Computed values

Calculations on Hf6NiGa2 [P-62m] with DFT-PBEsol yield a volume of 18.7 Å³ per atom.
Calculations on Cs4In4PoTe3 [I4mm] with DFT-r2SCAN yield a volume of 44.6 Å³ per atom.
With SevenNet-l3i5 (machine-learned potential), we obtain for TiZnGe [P-6m2] a lowest optical phonon at the zone centre (negative if imaginary) of 94.20 cm⁻¹.
With N12, we obtain for Cd4MgZnSe5Te [Cm] (-3% isotropic strain within the (001) plane) an energy relative to the unstrained cell of 11.69 meV/atom and a mean in-plane stress, positive in tension of -2.114 GPa.
With SevenNet-0 (machine-learned potential), we obtain for SbTeO [I4/mmm] (remark: doubtful: it relaxed to a cell whose proportions differ from the given one's by over 8%) a lowest optical phonon at the zone centre (negative if imaginary) of -79.37 cm⁻¹.
With r2SCAN+SOC, we obtain for CaLaZn [I4mm] a volume of 30.6 Å³ per atom.
With HSE03, we obtain for 2H-molybdenum(IV) telluride [P6_3/mmc] (pressurized to 3 GPa) a computed smallest direct gap of 1.338 eV. As measured, MoTe2 (P63/mmc) has a smallest direct gap of 1.06 eV (roughly, as the A exciton's energy, at an unstated temperature, by spectroscopic ellipsometry, on exfoliated multilayer flakes).
With DFT (LDA), we obtain for Ca4Po3Te [Pm-3m] a computed band gap of 1.26 eV.
Calculations on Ti2CoPtNi2Zn2 [C222] with revTPSS yield a density of states within about 0.4 eV of the Fermi level of 0.506 states/eV per atom.
With DFT-r2SCAN, we obtain for Ru3Pt2Ni [P4/mmm] (+1.5% biaxial strain in the (100) plane) a lowest optical phonon at the zone centre (negative if imaginary) of 82.57 cm⁻¹.
With BLYP, we obtain for LiScNiSi [F-43m] an elastic constant C44 of 70.39 GPa, a Poisson's ratio (Hill average) of 0.258, a longitudinal speed of sound in a polycrystal of 6.627 km/s, a transverse speed of sound in a polycrystal of 3.784 km/s and an elastic Debye temperature of 522.6 K.
Calculations on Al3Ga5P3As4Sb [Pm] with DFT-HSE06 yield a formation energy of -0.48 eV per atom.
Calculations on Cu4S3O [I-42m] with DFT-PBEsol yield a density of states within about 0.2 eV of the Fermi level of 0.412 states/eV per atom.
With MS0, we obtain for InGa2AsSb2 [P3m1] (-1.5% biaxial strain in the (10-10) plane) a density of states within about 0.2 eV of the Fermi level of 0.055 states/eV per atom, an energy relative to the unstrained cell of 1.773 meV/atom and a mean in-plane stress, positive in tension of -1.498 GPa.
With PET-OMat-S (machine-learned potential), we obtain for rock-salt calcium monotelluride [Fm-3m] (-1.2% isotropic strain within the (001) plane) a mean lattice thermal conductivity at 300 K of 9.595 W/(m K), a lattice thermal conductivity across the c axis at 300 K of 10.29 W/(m K), a lattice thermal conductivity along the c axis at 300 K of 8.195 W/(m K) and a mean lattice thermal conductivity at 300 K with a single isotope of each element of 9.969 W/(m K).
Calculations on Zn2GaNO2 [Cmc2_1] with DFT-PBEsol yield a transverse speed of sound in a polycrystal of 3.133 km/s and an elastic Debye temperature of 461.4 K.
With GFN1-xTB (tight binding), we obtain for Sn2Si3Ge3 [Pm] (+2% uniaxial strain along [001]) (remark: without LO-TO splitting) a highest zone-center phonon of 360 cm⁻¹.
Calculations on LiSrBi [P4/nmm] with DFT-PBEsol (remark: doubtful) yield a mean electronic relative permittivity of 13.97, a mean lattice thermal conductivity at 300 K of 3.231 W/(m K), a lattice thermal conductivity across the c axis at 300 K of 3.686 W/(m K), a lattice thermal conductivity along the c axis at 300 K of 2.321 W/(m K), a mean lattice thermal conductivity at 300 K with a single isotope of each element of 3.278 W/(m K) and a long-wavelength refractive index (mean over directions) of 3.738.
Calculations on 33R-SiC [R3m] (-1.5% biaxial strain in the (0001) plane) with SG4 yield an energy relative to the unstrained cell of 9.095 meV/atom and a mean in-plane stress, positive in tension of -9.654 GPa.
Calculations on KSrRhF6 [P312] with DFT-r2SCAN (remark: doubtful) yield an electron effective mass of 4.50 electron masses.
Calculations on MgZn2S3 [P-4m2] with DFT-r2SCAN yield a lowest optical phonon at the zone centre (negative if imaginary) of 58.33 cm⁻¹, a mean lattice thermal conductivity at 300 K of 15.65 W/(m K), a lattice thermal conductivity across the c axis at 300 K of 18.06 W/(m K), a lattice thermal conductivity along the c axis at 300 K of 10.85 W/(m K) and a mean lattice thermal conductivity at 300 K with a single isotope of each element of 16.41 W/(m K).
With PET-OMAD-S+D3(BJ) (machine-learned potential), we obtain for SbTe2 [C2/m] a lowest optical phonon at the zone centre (negative if imaginary) of 18.97 cm⁻¹.
With ωB97X, we obtain for ZnZrF6 [R-3] (+1.6% uniaxial strain along [0001], other dimensions held) a computed band gap of 13.60 eV.
With DFT-HSE06, we obtain for BaSrSbF [P4/nmm] a computed smallest direct gap of 1.556 eV.
With DFT (LDA), we obtain for NaYSSe [R3m] a computed smallest direct gap of 2.592 eV.
With DFT-r2SCAN, we obtain for PbMgCd2Zn2Se6 [Cm] a density of 5.481 g/cm³, a mean distance to the nearest neighbour of 2.545 Å, a lattice constant a of 15.38 Å, a lattice constant b of 4.213 Å, a lattice constant c of 10.63 Å and a β of the conventional cell of 111.0 °.
Calculations on IrAsTe [Pmn2_1] (+2% isotropic strain within the (100) plane) with DFT-r2SCAN yield a volume of 21.2 Å³ per atom.
With WC, we obtain for MoCuAl [P4/nmm] a density of states within about 0.2 eV of the Fermi level of 0.403 states/eV per atom.
With DFT-r2SCAN, we obtain for Sc2HfN2 [R-3m] a density of states within about 0.2 eV of the Fermi level of 0.514 states/eV per atom, a Drude plasma energy (mean over directions) of 2.921 eV, a Drude plasma energy (along c) of 2.201 eV, a resistivity times mean free path, ρλ (mean over directions) of 19.07 10⁻¹⁶ Ω m² and a resistivity times mean free path, ρλ (in the basal plane) of 16.17 10⁻¹⁶ Ω m².
Calculations on BAl3P3As [Pmm2] with GFN1-xTB (tight binding) yield a shear modulus (Hill average) of 38.60 GPa, a Young's modulus (Hill average) of 100.4 GPa, a Poisson's ratio (Hill average) of 0.300, a Vickers hardness (empirical estimate) of 5.829 GPa, a longitudinal speed of sound in a polycrystal of 6.911 km/s and a transverse speed of sound in a polycrystal of 3.691 km/s.
With DFT-PBEsol, we obtain for ordered HgTe0.75S0.25 [P-43m] a computed band gap of 0.00 eV.
With HISS, we obtain for dinickel germanide [P6_3/mmc] (-0.5% isotropic strain within the (11-20) plane) a volume of 11.2 Å³ per atom.